Task: estimate the PBEsol result for In3PAs2 (space group P-3m1) (remark: doubtful).
Answer: density of states within about 0.2 eV of the Fermi energy 0.483 states/eV per atom

Q: What does rev-vdW-DF2 give for orthorhombic C₆SiSn (space group Amm2) (-1% uniaxial strain parallel to [010])?
A: The average volume per atom is 15.7 Å³/atom.

Task: estimate the r2SCAN result for tetragonal Ga₃NbZr₄ (space group I4/mmm).
Answer: calculated bandgap 0.00 eV

Q: What does PBEsol+DMFT give for orthorhombic CCrN₂V₂ (space group Fmmm) ((001) biaxial strain, ε = -0.5%)?
A: The largest long-lived d-shell local moment in the paramagnetic state is 0.776 μ_B, the largest instantaneous d-shell moment m_inst is 2.014 μ_B and the quasiparticle mass enhancement 1/Z is 1.618.

Task: estimate the PBEsol result for orthorhombic CuFe₈Pt (space group Cmmm).
Answer: density of states within about 0.2 eV of the Fermi energy 0.916 states/eV per atom, spin polarization around the Fermi energy 13.22 % and maximum spin magnetic moment on a single atom 2.518 μ_B

Task: estimate the r2SCAN result for wadsleyite (magnesium orthosilicate) ((001) biaxial strain, ε = +2.4%).
Answer: maximum first-shell Si–neighbour separation r_max 1.720 Å and εzz (z normal to the (001) plane) -1.682 %

Task: estimate the PBEsol result for triclinic BaGeK₂SSe₃ (space group P1).
Answer: calculated bandgap 1.85 eV

Task: estimate the PET-MAD-S 1.6 (machine-learned potential) result for hexagonal AsNaSn (space group P6₃mc).
Answer: G_VRH 20.99 GPa, Hill Young's modulus EH 51.95 GPa, elastic tensor component C11 74.06 GPa, elastic tensor component C12 19.65 GPa, elastic tensor component C13 20.54 GPa and elastic tensor component C33 39.58 GPa

Q: What does rev-vdW-DF2 give for tetragonal FeGeOS (space group P4/nmm)?
A: The density of states within about 0.2 eV of the Fermi energy is 0.701 states/eV per atom, the spin polarization around the Fermi energy is -50.03 % and the maximum spin magnetic moment on a single atom is 2.803 μ_B.

Q: What does PBEsol+DMFT give for cubic In₃MnSr (space group Pm3̄m) (-1% uniaxial strain parallel to [001])?
A: The largest long-lived d-shell local moment in the paramagnetic state is 3.000 μ_B and the largest instantaneous d-shell moment m_inst is 3.296 μ_B.

In the lab, C4H5N3O2 (P1) at ambient pressure shows a volume of 9.69 Å³/atom (105 K, diffraction).
Q: What does HSE06+D3(BJ) give for triclinic C₄H₅N₃O₂ (space group P1) (at 1.5 GPa)?
A: The average volume per atom is 8.8 Å³/atom.

Task: estimate the HSE06 result for tetragonal HfO₄V (space group P4/nmm).
Answer: net magnetization 0.17 μB/atom

Q: What does PBEsol give for tetragonal Ce₂CuRuSi₂ (space group P4̄m2) ((001) biaxial strain, ε = +1.5%)?
A: The spin polarization around the Fermi energy is 41.04 %, the maximum spin magnetic moment on a single atom is 0.435 μ_B, the energy difference ΔE with respect to the unstrained lattice is 2.723 meV atom⁻¹ and the mean in-plane stress (negative in compression) is 1.597 GPa.

Q: What does HSE06 give for rhombohedral Al₅As₄In₂P₃ (space group R3m) (at 1 GPa)?
A: The average volume per atom is 23.0 Å³/atom.

Task: estimate the r2SCAN result for trigonal CrMnMoO₆ (space group P312) (remark: not the ground state).
Answer: net magnetization 0.78 μB/atom

In experiments on C3H9ClSi (P21/m), the volume is 11.72 Å³/atom (157 K, diffraction).
Task: estimate the HSE06+D3 result for monoclinic C₃H₉ClSi (space group P2₁/m).
Answer: average volume per atom 11.2 Å³/atom

Q: What does vdW-DF2 give for rhombohedral Au₄Br₈Li₃Na (space group R3̄m)?
A: The average volume per atom is 30.4 Å³/atom.

In experiments on CoPt (P4/mmm), the ordered moment is 1.7 μB (for Co, on a powder).
Q: What does r2SCAN-L give for orthorhombic CoPt (space group Pmma) (at 20 GPa)?
A: The density of states within about 0.2 eV of the Fermi energy is 0.930 states/eV per atom, the average band velocity magnitude at EF is 3.477 10⁵ m/s, the spin polarization around the Fermi energy is -61.54 % and the maximum spin magnetic moment on a single atom is 1.870 μ_B.

Q: What does PET-OMAD-S (machine-learned potential) give for trigonal Nb₃Si₂Sn₂Ti (space group P3m1)?
A: The ΔHf is -0.31 eV per atom.

Task: estimate the r2SCAN result for orthorhombic B₄Cr₂Ti (space group Immm).
Answer: crystal density 5.545 g/cm³, average nearest-neighbor distance ⟨dNN⟩ 1.953 Å, length of lattice vector a 2.971 Å, lattice constant b 3.026 Å, unit-cell parameter c 13.00 Å and average nearest-neighbor distance at the 12-coordinate Ti site 2.325 Å

Q: What does HSE06 give for GeSb4S7 (space group P-3m1) (-0.75% biaxial strain in the (0001) plane)?
A: The calculated bandgap is 0.78 eV.

Task: estimate the rev-vdW-DF2 result for tetragonal C₂Ge₃ (space group I4̄m2).
Answer: density of states within about 0.2 eV of the Fermi energy 0.277 states/eV per atom

Task: estimate the PBEsol+SOC result for tetragonal Ni₆SbSi (space group P4/mmm).
Answer: density of states within about 0.2 eV of the Fermi energy 0.523 states/eV per atom

Task: estimate the r2SCAN+rVV10+SOC result for Sc4ZnAuAg6 (space group I4mm).
Answer: calculated bandgap 0.00 eV